First-principles data

At the r²SCAN+D4 level, CeRu2Si2 (I4/mmm) shows a cell parameter a of 4.190 Å and a unit-cell edge length c of 9.675 Å. Experiment gives it a = 4.192, c = 9.78 Å (ThCr2Si2 type). At the r²SCAN+D4 level, fcc Cu shows an average volume per atom of 11.3 Å^3/atom. Experimentally, it has a volume of 11.83 Å³/atom (diffraction). According to r²SCAN-L, Bi6Cu3S10I (Pnma, #62) has a cell parameter a of 17.632 Å, a unit cell dimension b of 4.009 Å and a unit-cell edge length c of 27.535 Å. As measured, it has a = 17.476, b = 4.008, c = 27.391 Å (296 K, diffraction, on the paper's own axes). At the HISS level, pyrite-type OsS2 (Pa-3) (on the r2SCAN structure) shows a computed min. direct gap of 1.36 eV. According to optB86b-vdW, CrF2 (P2_1/c, #14) has an average volume per atom of 13.2 Å^3/atom. In the lab, it shows a volume of 12.96 Å³/atom (diffraction). At the BEEF-vdW level, Rh2Si (Pnma, #62) shows a formation energy per atom of -0.71 eV per atom. According to r²SCAN+D4, columbite MgNb2O6 has a formation energy per atom of -3.04 eV per atom. Experiment gives it a formation enthalpy of -2576 kJ/mol, or -2.966 eV/atom (powder, DSC heat of reaction of MgO with Nb2O5). At the PET-MAD (a learned potential that was trained on r²SCAN), at its own relaxed structure and not DFT's level, zinc blende InAs (F-43m, #216) shows a formation energy per atom of -0.38 eV per atom. Measurements on it find a formation enthalpy of -13.9 kcal/mol (298 K, hot-zone calorimetry). At the LDA level, BaTm2ZnO5 (Pnma, #62) (remark: of the electrons alone, at long wavelengths) shows a refractive index of 2.14 and a n_max − n_min of 0.0203. At the B3LYP level, Ba2YbTaO6 (Fm-3m) shows a formation energy per atom of -3.39 eV per atom. At the BEEF-vdW level, Ag2MoI4O14 (C2/c) shows a formation energy per atom of -0.59 eV per atom. According to HSE, B2 CsI has a stiffness matrix element C33 of 21.9 GPa, a stiffness matrix element C44 of 4.4 GPa and a stiffness matrix element C66 of 4.4 GPa. As measured, it has a C44 of 6.29 GPa (CsCl type, single crystal, 298 K, adiabatic). At the MS2 level, CdCl2-type CoCl2 (R-3m) shows a m_spin(Co) of 2.60 Bohr magnetons. As measured, CoCl2 (R-3m) has an ordered moment of 3.1 μB (rhombohedral, for Co, neutron diffraction). At the G0W0 from r²SCAN level, γ-Ge3N4 (using the r²SCAN-relaxed structure) shows a computed min. direct gap of 3.68 eV. At the GGA-PBEsol level, cementite-type Pd3Si shows a formation energy per atom of -0.65 eV per atom. Measurements on it find a formation enthalpy of -252.3 kJ/mol, or -0.65373 eV/atom. At the HSE06+D3 level, Ru2MnGe (Fm-3m, #225) shows an average volume per atom of 12.9 Å^3/atom. At the G0W0 from r²SCAN, plus r²SCAN's shift by spin-orbit coupling level, Sr2ZnSn2OS6 (P-42_1m, #113) (using the r²SCAN-relaxed structure) shows a computed min. direct gap of 3.77 eV. Experiment gives it a band gap of 3.52 eV. According to rev-vdW-DF2, Na2Be4(B2O5)(BO3)2 (P1, #1) has a cell parameter a of 8.889 Å, a unit cell dimension b of 12.756 Å, a unit-cell edge length c of 15.314 Å, a unit cell angle ∠(b, c) of 89.98 degrees, a lattice angle β of 89.99 degrees and a γ of 69.50 degrees. At the B3LYP level, KTiO(AsO4) (Pna2_1, #33) (remark: of the electrons alone, at long wavelengths) shows a refractive index of 1.79 and a n_max − n_min of 0.0764. Experiment gives it a size of the birefringence of 0.0863 (at 1064 nm). According to r²SCAN, Heusler Mn2VAl has a formation energy per atom of -0.36 eV per atom. According to vdW-DF3-opt2, Rb2In2(Te4O10)(TeO3)2 (P-1, #2) has a formation energy per atom of -1.40 eV per atom. According to BEEF-vdW, AgGaTe2 (I-42d, #122) has an average volume per atom of 32.7 Å^3/atom. When AgGaTe2 (I-42d) is measured, the volume is 29.51 Å³/atom (diffraction). At the vdW-DF3-opt2 level, spinel CdSc2S4 shows a cell parameter a of 10.724 Å. Experimentally, it has a = 10.733 Å (spinel). According to HSEsol, pyrochlore Y2Ti2O7 (Fd-3m) has a highest Γ phonon frequency (with NAC) of 816 cm^-1.